Computed values

When AgPdAs2O7 (C2) is calculated with DFT (r2SCAN) (remark: has imaginary modes), the minimum phonon frequency (negative if imaginary) is -24 cm-1, the highest lattice vibrational frequency is 862 cm-1 and the highest Γ-point LO phonon wavenumber is 862 cm-1. We ran hybrid DFT (HSE06) on CuZn2AlS4 (I-42m) and found that its electronic dielectric constant is 5.31, its optical refractive index is 2.30, its Δn is 0.008, its R (below E_g) is 0.156 and its high-frequency polarizability α_∞ is 21.4 Å³ per formula unit. We ran DFT (r2SCAN) on ZnSnP2 (P-4m2) (at 300 kelvin) and found that its lattice thermal conductivity along the a axis is 50 W/m·K, its lattice contribution to the b-axis thermal conductivity is 50 W/m·K and its c-axis phonon thermal conductivity k_ph is 45 W/m·K. When ZnSnP2 (I-42d) is measured, the thermal conductivity is 4.2 W/(m K) (polycrystal, 300 K, flash thermal diffusivity). We ran r²SCAN+rVV10 on Ba2CdS3 (Pnma) (at 300 kelvin) and found that its cubic anharmonic force as a percentage of the harmonic force at classical thermal displacements is 21, its % of heat-carrying phonon scattering from 4ph processes is 6 and its percent of lattice heat conduction due to interband phonon tunneling is 8. When Ag2GaAlTe4 (I-4) (at 300 K) is calculated with r²SCAN+rVV10, the median MFP of heat-carrying phonons is 54 nm, the median phonon group velocity (heat-carrying modes) is 1.6 km s⁻¹ and the median heat-carrier lifetime is 32 ps. We ran r²SCAN+rVV10 and r²SCAN on ZnIn2Te4 (P-42m) and found that its stiffness matrix element C11 is 49.2 GPa, its stiffness matrix element C12 is 26.5 GPa, its stiffness matrix element C13 is 27.7 GPa, its stiffness matrix element C33 is 49.6 GPa, its stiffness matrix element C44 is 25.9 GPa and its stiffness matrix element C66 is 24.8 GPa. We ran hybrid DFT (HSE06) on Tl2CdSnTe4 (I-42m) and found that its electronic dielectric constant is 11.1, its optical refractive index is 3.34, its Δn is 0.148, its R (below E_g) is 0.291 and its high-frequency polarizability α_∞ is 48.1 Å³ per formula unit. When Er(SeO3)Cl (Pnma) (at 300 kelvin) is calculated with DFT (r2SCAN), the median v_g (heat carriers, highest-κ direction) is 2.2 km s⁻¹ and the median τ of heat-carrying phonons along the κ_max direction is 6.6 ps. When DyAs (Fm-3m) is calculated with r²SCAN+SOC (remark: The undoped crystal's own electrons and holes change the coefficient by 10 μV/K or more up to 10²⁰ per cm³ at 300 K, up to 10²¹ at 600 K and up to 10²¹ at 900 K, and the second set's often at heavier doping and lower temperature too. Those values, of which some even have their sign reversed, hang on the overlap, and on giving electrons and holes the same relaxation time. r2SCAN can close a real gap. In the DFT code and without spin-orbit coupling, HSE06 gives these bands no gap), the intrinsic Seebeck coefficient at 300 K is -7 uV/K, the intrinsic Seebeck coefficient at 600 K is -14 uV/K and the intrinsic Seebeck coefficient at 900 K is -19 uV/K. We ran r²SCAN+SOC on hole carriers in Ba4InSbO8 (Cmmm) and found that its 600 K Seebeck coefficient when doped to 1e+18 carriers per cubic centimeter is 804 uV/K, its 600 K Seebeck coefficient when doped to 1e+19 carriers per cubic centimeter is 606 uV/K, its 600 K Seebeck coefficient when doped to 1e+20 carriers per cubic centimeter is 408 uV/K and its 600 K Seebeck coefficient when doped to 1e+21 carriers per cubic centimeter is 214 uV/K. We ran DFT (r2SCAN) on Ba2Al2O5 (Imma) and found that its nearest-neighbour bond length d(Al–O) is 1.75 Å and its nearest-neighbour bond length d(Ba–O) is 2.64 Å. When KMgP (P4/nmm) (at 300 kelvin) is calculated with DFT (r2SCAN), the phononic part of the thermal conductivity is 4.7 W/m·K, the isotope-pure lattice thermal conductivity (LTC) is 4.8 W/m·K, the lattice thermal conductivity of a polycrystal with 100 nm grains is 3.5 W/m·K, the phonon thermal diffusivity is 3.1 mm²/s, the isochoric heat capacity Cv is 1.53 MJ/(m³ K) and the heat-capacity-weighted anharmonic phonon linewidth as a percentage of frequency is 1.4.